First-principles data

| crystal | symmetry | case | experimental value | functional | remark | cell volume per atom [Å^3/atom] |
|---|---|---|---|---|---|---|
| InBi | No. 187 | +2% uniaxial strain parallel to [0001] | unstrained InBi (P4/nmm): volume 29.88 Å³/atom (diffraction) | PET-OMAD-S (machine-learned potential) | doubtful: it relaxed to a cell whose proportions differ from the given one's by over 8% | 28.5 |
| Ag2FeGeSe4 | No. 31 | - | - | HISS | not the ground state | 25.1 |
| Pb3SnSe3Te | No. 38 | -3% biaxial strain parallel to (001) | - | SCAN | doubtful: this method may have relaxed the cell to another structure than the given one | 29.1 |
| Sc2Y2GaN5 | No. 166 | - | - | AM05 | - | 12.0 |
| VRuCo2 | P4/mmm | - | - | PET-OMat-S (machine-learned potential) | - | 11.8 |
| Y2Co4Si3P | No. 99 | +1% uniaxial strain parallel to [110] | - | r2SCAN | - | 14.3 |
| RhSn2 | No. 140 | -1% biaxial strain parallel to (110) | unstrained RhSn2 (I4/mcm): volume 19.37 Å³/atom (diffraction) | r2SCAN | - | 19.5 |
| PbBeSSe | Cm | - | - | PBEsol | - | 23.5 |
| InGaPAs | No. 25 | +1.6% biaxial strain parallel to (001) | - | PBEsol | - | 24.3 |
| SrVNiAs2 | No. 119 | - | - | LDA | - | 18.3 |
| PbCuSbTe3 | No. 11 | - | - | HSE06 | - | 30.3 |
| Ti2CoPd2Si4 | No. 164 | +1.6% uniaxial strain parallel to [11-20] | - | HSE06 | - | 15.3 |